Calculations on NbVW (I4mm) with RPA@r2SCAN yield a formation energy from the elements of 0.0 eV atom⁻¹.
With r2SCAN, we obtain for Na₂Sc₂S₃Te (C2) (remark: doubtful: it relaxed to a cell whose proportions differ from the given one's by over 8%; without LO-TO splitting) an ω_max(Γ) of 354 cm⁻¹.
Calculations on CO₂ (R3̄m) with r2SCAN+D3(BJ) (remark: doubtful: two programs disagree under rVV10) yield an average volume per atom of 14 Å³/atom. As measured, CO2 (Pa-3) has a volume of 14.82 Å³/atom (150 K, diffraction).
Calculations on Mg₂V₂IBr₇ (Cm) with HSE06+D3(BJ) (remark: not the ground state) yield a directional harmonic mean hole mass ⟨1/m_h*⟩⁻¹ of 2.080 m₀, a polycrystalline shear modulus in the Voigt-Reuss-Hill approximation of 14.27 GPa, a Hill-averaged Young's modulus of 35.89 GPa, a highest zone-center phonon frequency of the computed cell of 289.5 cm⁻¹, a maximum local spin moment of 2.707 Bohr magnetons and an enthalpy of mixing ΔH_mix from the P2/m end members MgVI₄ and MgVBr₄ of 6.446 meV atom⁻¹.
With r2SCAN, we obtain for Zr₃TiO₈ (P4̄3m) (-1.6% biaxial strain in the (001) plane) a D_calc of 5.814 g/cm³, an average nearest-neighbor distance of 1.985 Å, a shortest bond length from O to its first coordination sphere of 1.851 Å, a maximum first-shell bond length around oxygen of 2.131 Å and an ε_zz (z normal to the (001) plane) of 1.296 %.
Calculations on ZrTiF6 (Fm-3m) with PBEsol (remark: not the ground state) yield an average volume per atom of 17 Å³/atom. Measurements on it find a volume of 17.29 Å³/atom (diffraction).
With HSE06, we obtain for Hf₂OSe (R3m) a calculated energy band gap of 0.0 eV.
With r2SCAN, we obtain for BeHg2Zn2Te5 (R3m) a calculated minimum direct band gap of 0.489 eV.
With PBEsol, we obtain for Si₂CGe (P6₃mc) an average volume per atom of 15 Å³/atom.
Calculations on CaScSb (I4/mmm) with LDA yield a formation energy from the elements of -0.9 eV atom⁻¹.
Calculations on InGa₅P₄As₂ (P3m1) with GFN1-xTB (tight binding) yield a softest optical mode frequency at q = 0 (negative if unstable) of 29.82 cm⁻¹.
Calculations on CrCu₅ (Cmmm) with PBEsol+SOC (remark: not the ground state) yield a N(E) within ~0.2 eV of E_F of 0.506 states/eV per atom, a maximum local spin moment of 3.198 Bohr magnetons and a largest absolute orbital contribution to an atom's magnetic moment of 0.016 Bohr magnetons.
Calculations on Sn₂Ge₂S₃Te (Pm) with LDA yield a CBM effective mass of 0.39 m₀.
Calculations on hexagonal-diamond Ge (P6₃/mmc) (+3% shear strain between [0001] and [11-20]) with GFN1-xTB (tight binding) (remark: without LO-TO splitting) yield an ω_max(Γ) of 233 cm⁻¹. Experimentally, unstrained Ge (4-layer polytype, P63/mmc) has a highest zone-centre phonon of 299 cm⁻¹ (powder, Raman).
With r2SCAN+rVV10, we obtain for ScCo₂Sn (Fm3̄m) (-1.5% biaxial strain in the (001) plane) a N(E) within ~0.2 eV of E_F of 0.384 states/eV per atom, an average Fermi velocity of 4.512 10⁵ m/s, a DOS spin polarization near E_F of 41.07 %, a maximum local spin moment of 0.852 Bohr magnetons, an energy difference ΔE with respect to the unstrained lattice of 5.306 meV atom⁻¹ and an average in-plane stress (σ_xx + σ_yy)/2 (tensile > 0) of -4.003 GPa. When unstrained ScCo2Sn (Fm-3m) is measured, the ordered moment is 0.55 μB (for Co, magnetization at 5 K).
Calculations on Nb₂Pt (I4/mcm) with SevenNet-0 (machine-learned potential) yield an average volume per atom of 18 Å³/atom.
With PBEsol, we obtain for SrZn2GeP (I4mm) a formation energy from the elements of -0.4 eV atom⁻¹.
Calculations on In₆GaAs₃Sb₄ (Cm) (at 4 GPa) with r2SCAN (remark: without LO-TO splitting) yield an ω_max(Γ) of 255 cm⁻¹.
With SCAN0, we obtain for PbFCl-type LaSeF a calculated minimum direct band gap of 2.968 eV. In the lab, LaSeF (P4/nmm) shows a band gap of 2.3 eV (powder, diffuse reflectance).
Calculations on Fr₅HCl₄ (I4/m) with HSE06 yield a calculated energy band gap of 3.7 eV.
Calculations on ZrCoPtZn (F-43m) with LDA yield a net spin moment of 0.2 μ_B/atom.
Calculations on MoWAl (Fmm2) with HSE06 yield a calculated energy band gap of 0.0 eV.
With r2SCAN, we obtain for Ag2PbSiS2Se2 (C2) (remark: without LO-TO splitting) an ω_max(Γ) of 497 cm⁻¹.
With HSE12s, we obtain for η-AuSn₄ (Ccce) a softest optical mode frequency at q = 0 (negative if unstable) of 32.57 cm⁻¹.